DFT results

DFT (r2SCAN) run on NaLiMn₄S₈ [F-43m] finished: maximum atom-resolved spin moment = 3.424 Bohr magnetons
LDA+U run on BiFeO₃ [R3c], +1.5% biaxial strain in the (0001) plane, other dimensions held (remark: not the ground state) finished: maximum atom-resolved spin moment = 4.147 Bohr magnetons; vs lab value: unstrained BiFeO3 (perovskite, R3c): ordered moment 3.7 μB (for Fe, neutron diffraction)
DFT (r2SCAN) run on Zn₄CoGaO₇ [P6₃/mmc] finished: maximum atom-resolved spin moment = 3.040 Bohr magnetons
DFT (PBEsol) run on ZnMnTe₂ [R3m] (remark: not the ground state) finished: maximum atom-resolved spin moment = 4.304 Bohr magnetons
DFT (r2SCAN) run on NiP₂F₁₂ [I-42d] finished: maximum atom-resolved spin moment = 1.820 Bohr magnetons
DFT (r2SCAN) run on Na₃CrF₇ [Cm] finished: maximum atom-resolved spin moment = 2.050 Bohr magnetons
PBE+U run on Na₂VFeO₄ [C2] finished: maximum atom-resolved spin moment = 4.300 Bohr magnetons
PBE+U run on RbCoAs₃O₉ [P1] finished: maximum atom-resolved spin moment = 2.750 Bohr magnetons
DFT (r2SCAN) run on Ag₃MnF₆ [R-3] finished: maximum atom-resolved spin moment = 4.050 Bohr magnetons
DFT (r2SCAN) run on Cs2MgNiF6 [P4/mmm] finished: maximum atom-resolved spin moment = 1.760 Bohr magnetons
DFT (LDA) run on Ti₂CoCu [P4/mmm], +0.5% biaxial strain in the (100) plane (remark: doubtful) finished: maximum atom-resolved spin moment = 0.000 Bohr magnetons
DFT (r2SCAN) run on AgCrTaO₄ [P4₃22] finished: maximum atom-resolved spin moment = 3.690 Bohr magnetons
mBJ run on CdFeC₂O₆ [R-3] finished: maximum atom-resolved spin moment = 3.748 Bohr magnetons
DFT (r2SCAN) run on CsFe₂F₇ [I4/mcm] finished: maximum atom-resolved spin moment = 4.240 Bohr magnetons
DFT (PBE) run on Heusler Ni2MnSb [Fm-3m] finished: maximum atom-resolved spin moment = 3.564 Bohr magnetons
LAK run on Pb₂FeTaO₆ [P4/mmm], on the lattice of Ba2FeTaO6 finished: maximum atom-resolved spin moment = 4.193 Bohr magnetons; vs lab value: unstrained Pb2FeTaO6 (alloy, R3m): ordered moment 3.08 μB (for Fe, 10 K, neutron powder diffraction)